formula, symmetry, system, theory, remark, result, measured
Mg3 O4 Zn1, "Pmmm, #47", -, r2SCAN meta-GGA, -, unit-cell parameter a 2.985 Å; lattice parameter b 4.213 Å; lattice parameter c 5.963 Å; calculated density 4.479 g/cm3; average distance from each atom to its closest neighbor 2.098 Å; minimum first-shell distance around Mg 2.083 Å, -
Cu1 Pt7, "Fm-3m, #225", -, r2SCAN meta-GGA, -, ΔEf -0.08 eV per atom, -
InGaSb2, Pmc21, -, r2SCAN meta-GGA, -, ΔEf -0.21 eV per atom, -
Al3 As1 N2, "P3m1, #156", -, DFT (PBEsol), -, V/N 13.8 Å^3/atom, -
Cr1 Pt1 S2, "R-3m, #166", -, r2SCAN meta-GGA, doubtful: it relaxed to a cell whose proportions differ from the given one's by over 8%, ΔEf -0.61 eV per atom, -
PTO, "R3m, #160", -, r2SCAN meta-GGA, doubtful: two programs disagree under PBEsol; without LO-TO splitting, highest optical phonon frequency at Γ 585 cm^-1, "PbTiO3 (tetragonal, P4mm): highest zone-centre phonon 794 cm⁻¹ (single crystal, A1(LO3) mode, Raman)"
Ca1 O2 S2 Sr3, "P4/mmm, #123", -, MACE-MPA-0 (machine-learned potential), -, bulk modulus K 59 GPa, -
L21 ZrPd2Al, -, (001)-plane biaxial strain: +1%, HSE06 hybrid DFT, without LO-TO splitting, highest optical phonon frequency at Γ 250 cm^-1, -
Au2 Cd1 Se2 Si1 Te2, "Fmm2, #42", -, PET-MAD-S 1.6+D3(BJ) (machine-learned potential), without LO-TO splitting, highest optical phonon frequency at Γ 363 cm^-1, -
Bi1 In1 Ti6, "P-6m2, #187", -, HSE06 hybrid DFT, -, ΔEf -0.14 eV per atom, -
ScZn2GaAl, Imm2, -, PET-OMat-S (machine-learned potential), -, ΔEf -0.30 eV per atom, -
Mo1 O6 Ti1 V2, "R3, #146", (11-20)-plane biaxial strain: -1.2%, PET-OMat-S (machine-learned potential), -, V/N 11.1 Å^3/atom, -
cubic perovskite calcium stannate, "Pm-3m, #221", -, HSE06 hybrid DFT, doubtful: two programs disagree under PBEsol, calculated VBM–CBM gap 3.55 eV, "CaSnO3 (Pnma): band gap 4.4 eV (powder, diffuse reflectance)"
Ce4 Ge3 Mn4 Si1, "I4mm, #107", -, DFT (PBEsol), -, calculated VBM–CBM gap 0.00 eV, -
Mo1 Rh5, "P-62m, #189", -, PET-OMAD-S (machine-learned potential), without LO-TO splitting, highest optical phonon frequency at Γ 242 cm^-1, -
B3P2N, P3m1, -, DFT-LDA, -, calculated VBM–CBM gap 0.45 eV, -
In3 Na3 S5 Se1, "P31m, #157", under an applied pressure of 1.5 GPa, HSE06 hybrid DFT, -, ΔV/V0 -2.826 %, -
ScInN2, P4/nmm, -0.75% biaxial strain in the (001) plane, r2SCAN meta-GGA, -, lattice strain Δd/d0 of the (001) planes 0.635 %, -
SrRhNiGa2, I-4m2, -, DFT (PBEsol), -, average DOS within approximately ±0.2 eV of the Fermi level 0.394 states/eV per atom; Hill shear modulus 40.94 GPa; VRH-averaged elastic modulus E 104.9 GPa; C11 131.1 GPa; C12 64.10 GPa; C13 57.56 GPa, -
Al5 Pd1 Ti1, "P4/mmm, #123", -, MS2, -, average DOS within approximately ±0.2 eV of the Fermi level 0.476 states/eV per atom, -
Ba1 Ga1 In1 S4, "P4/nbm, #125", lattice parameters set to SrGaInS4 values, r2SCAN meta-GGA, -, ε(0) 9.1, -
As1 Mg1 Na1 O4, "I-4, #82", -, DFT (PBEsol), -, average electron effective mass 0.48 mₑ, -
Lu1 Si1 Ti1, "P4/nmm, #129", -, DFT (PBEsol), -, ρ0 × λ (∥ c) 36.32 10⁻¹⁶ Ω m², -
C2 O2 Rb1, "C2/m, #12", -, DFT-LDA, -, calculated VBM–CBM gap 2.59 eV, -